1. In4P2AsSb [#115], +0.75% biaxial strain in the (001) plane: DFT-PBEsol volume per atom 28 Å3/atom
2. HfZr5N6 [P-6m2], +1.2% biaxial strain in the (10-10) plane: PET-MAD-S 1.6 (machine-learned potential) energy difference ΔE with respect to the unstrained lattice 5.913 meV/atom, direction-averaged in-plane stress σip (positive for tension) 6.482 GPa
3. AgAlSn [I4mm]: MACE-MPA-0 (machine-learned potential) volume per atom 21 Å3/atom
4. Zn4Ta2O9 [#165]: DFT (LDA) harmonic mean of the directional hole effective masses 1.461 mₑ
5. L10 PdNi: SevenNet-l3i5 (machine-learned potential) volume per atom 13 Å3/atom
6. C, sheet: DFT-PBE (remark: without LO-TO splitting) highest Γ-point phonon frequency 1573 1/cm
7. rock-salt PbTe [Fm-3m], -1% uniaxial strain along [001]: DFT-PBE volume per atom 35 Å3/atom; vs experimental value: unstrained PbTe (Fm-3m): volume = 33.60 Å³/atom (diffraction)
8. GeSi2 [#44], at 2 GPa: Tersoff (force field) min. optical phonon freq. at Γ (imag. as negative) 153.2 1/cm
9. Fe3Cu3Sb2 [#115]: DFT-PBEsol net magnetic moment μ 0.9 μB/atom
10. PdCrO2 [#12], -3% uniaxial strain along [010]: DFT (r2SCAN) DOS near EF (about ±0.4 eV) 0.157 states/eV per atom, maximum atom-resolved spin moment 2.229 μ_B; vs experimental value: PdCrO2 (R-3m): ordered moment = 2.2 μB (for Cr, at 2 K, by neutron diffraction, on a single crystal)
11. SbP4TaO10 [#7]: MACE-MPA-0 (machine-learned potential) B0 44 GPa
12. TiSSe, sheet, on the lattice of MoSSe: DFT-PBEsol average nearest-neighbour interatomic distance 2.400 angstrom, vertical distance between the top and bottom atoms 3.207 angstrom, average distance from the Ti site to its 6 nearest neighbors 2.429 angstrom
13. InAlO3, two-dimensional (2D) nanosheet, on the lattice of GaAlO3: DFT-PBE (remark: doubtful) electron affinity χ 7.7 eV
14. AlBN2 [R3m]: DFT-PBE theoretical density 3.276 g/cc, average nearest-neighbour interatomic distance 1.650 angstrom, lattice constant a 2.866 angstrom, cell length c 14.06 angstrom, average distance from the Al site to its 4 nearest neighbors 1.832 angstrom
15. Ni2In3 [P-3m1], +2% biaxial strain in the (0001) plane: PET-OMat-S (machine-learned potential) energy difference ΔE with respect to the unstrained lattice 7.728 meV/atom, direction-averaged in-plane stress σip (positive for tension) 3.294 GPa
16. C15 ZrCo2: DFT-PBEsol net magnetic moment μ 0.0 μB/atom